[r2SCANh] SrBaNI (P6₃mc): calculated band gap = 2.5 eV
[hybrid DFT (HSE06)] RuNi (Pmmn): calculated band gap = 0.0 eV
[DFT-LDA] Ga2PAs (P3m1): calculated band gap = 0.7 eV [measured: Ga2PAs (alloy, F-43m): band gap = 2.0 eV (300 K)]
[hybrid DFT (HSE06)] Sn2TiS3Se3 (P3m1): calculated band gap = 1.0 eV
[PBEsol+SOC] AgMn₂AlO₄ (I4̄2m) (remark: not the ground state): calculated band gap = 0.0 eV
[DFT (PBEsol)] TiRuAl5 (P4/mmm): calculated band gap = 0.0 eV
[B3LYP] TiGeO₄ (C222₁): calculated band gap = 6.1 eV
[B3LYP] RbLi₂CuSe₂ (I4mm): calculated band gap = 3.7 eV
[DFT (r2SCAN)] MgY₂Sc (P4/mmm): calculated band gap = 0.0 eV
[hybrid DFT (HSE06)] Ca₂Zn₄S₅Se (P3m1): calculated band gap = 2.4 eV
[vdW-DF-C09] BaMgIn₃ (I4̄m2), (001) in-plane biaxial strain of -0.5%: calculated band gap = 0.0 eV
[DFT (PBEsol)] Mg₂Hg₂SeS₃ (Pm): calculated band gap = 0.8 eV
[hybrid DFT (HSE06)] In₂Si₂S₃O₃ (P1), +2% [001] uniaxial strain: calculated band gap = 2.7 eV
[hybrid DFT (HSE06)] ordered Mg₀.₅Zn₀.₅Te (I4̄2d), (110) in-plane biaxial strain of +0.5%: calculated band gap = 2.6 eV
[vdW-DF3-opt2] L21 TiPd₂Sn: calculated band gap = 0.0 eV
[DFT (PBEsol)] MgAgAlTe3 (Cm): calculated band gap = 0.8 eV
[sX-LDA] Hg₂Be₄S₃Se₃ (P3m1): calculated band gap = 1.7 eV
[hybrid DFT (HSE06)] chalcopyrite CuInS₂ (I4̄2d), (001) in-plane biaxial strain of +2%: calculated band gap = 1.2 eV [measured: unstrained CuInS2 (chalcopyrite, I-42d): band gap = 1.5 eV (298 K)]
[DFT (PBEsol)] ordered Mg₀.₅Zn₀.₅O (Cmmm), (001) in-plane biaxial strain of +1%: calculated band gap = 2.0 eV [measured: Mg0.5Zn0.5O (alloy, P63mc): band gap = 4.5 eV (film)]
[hybrid DFT (HSE06)] VZrTaO₆ (P4₂nm), same cell size and shape as VRuTaO₆: calculated band gap = 2.5 eV
[WC] GaCuO2 (C2/m): calculated band gap = 0.9 eV [measured: GaCuO2 (phase not stated): optical gap = 3.6 eV (direct absorption edge, at F and L points)]
[DFT-LDA] GeS (P2₁/m) (remark: doubtful: the gap is so narrow that the bands may be crossed or inverted): calculated band gap = 0.0 eV [measured: GeS (orthorhombic layered, Pnma): band gap = 1.69 eV (80 K, optical absorption)]
[r2SCAN0] Al₆N₅As (P31m): calculated band gap = 5.0 eV
[BLYP] Rb₂PdCuF₆ (Fm3̄m), same cell size and shape as Rb₂PdAgF₆: calculated band gap = 0.0 eV
[DFT-LDA] Ba₃LaO₄ (C2/m): calculated band gap = 0.0 eV
[WC] ordered Rb₁.₅K₀.₅Se (P4̄m2): calculated band gap = 1.9 eV
[DFT (PBEsol)] ScSi₂ (I4₁/amd), same cell size and shape as YSi₂: calculated band gap = 0.0 eV
[HSE12s] V₃Mo₃Ge₂Si (P6̄2m), same cell size and shape as Ti₃Mo₃Ge₂Si: calculated band gap = 0.0 eV
[hybrid DFT (HSE06)] Rb₂PoCl₆ (I4/m): calculated band gap = 4.4 eV
[hybrid DFT (HSE06)] Ti₄Al₃ (I4/mmm), same cell size and shape as V₄Al₃: calculated band gap = 0.0 eV
[MN12-SX] SiTe (Cmc2₁), (010) plane strained biaxially by -3%, remaining dimensions unchanged: calculated band gap = 1.1 eV [measured: unstrained SiTe (amorphous): optical gap = 1.24 eV (mobility edge to mobility edge transition, pump-probe reflectivity)]
[DD-RSH-CAM+SOC] LaAgOSe (P4/nmm), -2% [001] uniaxial strain: calculated band gap = 2.5 eV